{"compound": "copper gallium oxide (Cu₂GaO₄)", "space_group": "R3̄m", "method": "r2SCAN meta-GGA", "formation energy [eV/atom]": -1.04}
{"compound": "Mg₄Al₁₁Ge₄BN₂₀", "space_group": "P1", "method": "r2SCAN meta-GGA", "formation energy [eV/atom]": -1.20}
{"compound": "intermetallic Ti₂Mo₉Tc", "space_group": "P3̄m1", "method": "r2SCAN meta-GGA", "formation energy [eV/atom]": -0.15}
{"compound": "InHf₂O₄N", "space_group": "Cmcm", "method": "r2SCAN meta-GGA", "formation energy [eV/atom]": -2.77}
{"compound": "barium calcium manganese oxide (Ba₇Ca₂Mn₅O₂₀)", "space_group": "R3̄m", "method": "r2SCAN+U", "formation energy [eV/atom]": -2.58}
{"compound": "scandium ruthenium carbide (Sc₃RuC₄)", "space_group": "C2/m", "method": "r2SCAN meta-GGA", "formation energy [eV/atom]": -0.59}
{"compound": "antimony(III) oxyfluoride (SbOF)", "space_group": "P2₁/c", "method": "r2SCAN+rVV10", "formation energy [eV/atom]": -1.94}
{"compound": "intermetallic Cs₄BeBi₂", "space_group": "R3̄m", "method": "r2SCAN+rVV10", "formation energy [eV/atom]": -0.44}
{"compound": "Li₃Ag₅Si₄P₈", "space_group": "P2", "method": "r2SCAN meta-GGA", "formation energy [eV/atom]": -0.30}
{"compound": "ReTeSe", "space_group": "F4̄3m", "method": "r2SCAN+rVV10", "formation energy [eV/atom]": -0.30}
{"compound": "scandium magnesium boride (Sc₄MgB₆)", "space_group": "Cmmm", "method": "r2SCAN meta-GGA", "formation energy [eV/atom]": -0.70}
{"compound": "platinum diphosphide (PtP₂)", "space_group": "R3̄m", "method": "r2SCAN+D4", "formation energy [eV/atom]": -0.53}
{"compound": "ruthenium oxide (Ru₃O₈)", "space_group": "Pmma", "method": "r2SCAN meta-GGA", "formation energy [eV/atom]": -0.87}
{"compound": "scandium zinc boride (Sc₇Zn₃B₁₀)", "space_group": "Amm2", "method": "r2SCAN meta-GGA", "formation energy [eV/atom]": -0.73}
{"compound": "LiW3Te3", "space_group": "P63/m", "method": "r2SCAN+rVV10", "formation energy [eV/atom]": -0.23}
{"compound": "nickel ruthenium silicide (NiRuSi₄)", "space_group": "P4/mmm", "method": "r2SCAN meta-GGA", "formation energy [eV/atom]": -0.35}
{"compound": "platinum titanium oxide (Pt₂TiO₆)", "space_group": "Pnnm", "method": "r2SCAN meta-GGA", "formation energy [eV/atom]": -1.51}
{"compound": "cesium lutetium cadmium selenide (CsLuCdSe₃)", "space_group": "Cmcm", "method": "HSEsol", "formation energy [eV/atom]": -1.51}
{"compound": "USi3", "space_group": "Pm-3m", "measured": "formation enthalpy -31.2 kcal/mol, or -0.338 eV/atom (298 K)", "method": "r2SCAN meta-GGA", "formation energy [eV/atom]": -0.31}
{"compound": "potassium bismuth telluride (KBiTe₂)", "space_group": "R3̄m", "method": "r2SCAN+rVV10", "formation energy [eV/atom]": -0.73}
{"compound": "Na4TeI2", "space_group": "I4/mmm", "method": "r2SCAN+rVV10", "formation energy [eV/atom]": -1.24}
{"compound": "cubic zirconium(IV) nitride", "method": "HSE06 hybrid DFT", "formation energy [eV/atom]": -1.63}
{"compound": "strontium disilicide (SrSi₂)", "space_group": "P4₂/mmc", "measured": "SrSi2 (I41/amd): formation enthalpy -120.9 kJ/mol (298 K, Knudsen effusion mass spectrometry and weight loss)", "method": "r2SCAN meta-GGA", "formation energy [eV/atom]": -0.38}
{"compound": "iron cobalt boride (FeCoB)", "space_group": "Fmmm", "method": "r2SCAN meta-GGA", "formation energy [eV/atom]": -0.21}
{"compound": "TiSnSi2Se6", "space_group": "P-31c", "method": "r2SCAN+rVV10", "formation energy [eV/atom]": -0.68}
{"compound": "hafnium zirconium tungsten carbide (HfZrWC₃)", "space_group": "P3m1", "method": "DFT (PBEsol)", "formation energy [eV/atom]": -0.65}
{"compound": "DyGaO3", "space_group": "R3m", "method": "r2SCAN meta-GGA", "formation energy [eV/atom]": -2.96}
{"compound": "Sr2Al2TaNbO10", "space_group": "P2/c", "method": "r2SCAN meta-GGA", "formation energy [eV/atom]": -3.27}
{"compound": "Ca3Cr2O8", "space_group": "C2/c", "method": "DFT (PBEsol)", "formation energy [eV/atom]": -2.53}
{"compound": "CsCuTe2S2", "space_group": "P212121", "method": "r2SCAN meta-GGA", "formation energy [eV/atom]": -0.48}
{"compound": "Ti2N2ICl", "space_group": "Pmma", "method": "r2SCAN+rVV10", "formation energy [eV/atom]": -1.59}
{"compound": "Ti5B4C3", "space_group": "R-3m", "method": "r2SCAN meta-GGA", "formation energy [eV/atom]": -1.03}